Simulation summary

With r2SCAN, of the electrons alone, at long wavelengths, we obtain for SrB2O4 (C2) a Δn of 0.145 and a refraction index of 1.627. Experiment gives SrB2O4 (Pbcn) a refractive index of 1.65 (powder, at 589 nm, middle principal value, grain immersion).
With r2SCANh, of the electrons alone, at long wavelengths, we obtain for monoclinic In₄ZnMgGe₂N₈ (Pc, monoclinic) a Δn of 0.041 and a refraction index of 2.412.
With r2SCAN, of the electrons alone, at long wavelengths, we obtain for triclinic BaTiO₄BF (P1, triclinic) a Δn of 0.109 and a refraction index of 1.839.
Calculations on monoclinic TiAlBiCaO₆ (Pc, monoclinic) with r2SCANh, of the electrons alone, at long wavelengths yield a Δn of 0.049 and a refraction index of 2.303.
With PBE0, of the electrons alone, at long wavelengths, we obtain for tetragonal TiHfO₄ (I4₁/amd, tetragonal) a Δn of 0.159 and a refraction index of 2.069. Measurements on TiHfO4 (orthorhombic, Pbcn) find a refractive index of 2.2 (film, at 550 nm, annealed, XPS Hf:Ti 0.38:0.62).
Calculations on hexagonal WTe₂ (P6₃/mmc, hexagonal) with HSE06+D3, of the electrons alone, at long wavelengths yield a Δn of 0.835 and a refraction index of 3.919.
Calculations on monoclinic B₃O₂F₅ (P2₁/c, monoclinic) with r2SCAN, of the electrons alone, at long wavelengths yield a Δn of 0.050 and a refraction index of 1.364.
Calculations on orthorhombic CaAlO₄B (Cccm, orthorhombic) with r2SCAN, of the electrons alone, at long wavelengths yield a Δn of 0.043 and a refraction index of 1.596.
With HSE06, on the structure from r2SCAN+U, of the electrons alone, at long wavelengths, we obtain for rhombohedral Fe₂BiLaO₆ (R3, rhombohedral) a Δn of 0.114 and a refraction index of 2.428.
Calculations on ZnAl2SnN4 (I-42m) with r2SCAN, of the electrons alone, at long wavelengths yield a Δn of 0.007 and a refraction index of 2.308.
Calculations on corundum (Al₂O₃) with r2SCAN, of the electrons alone, at long wavelengths yield a Δn of 0.009 and a refraction index of 1.749. When it is measured, the size of the birefringence is 0.0081 (sapphire, single crystal, at 600 nm) and the refractive index is 1.768 (corundum, at 589.3 nm, birefringent).
Calculations on tetragonal PaNdO₄ (I4₁/amd, tetragonal) with r2SCANh, of the electrons alone, at long wavelengths yield a Δn of 0.032 and a refraction index of 2.183.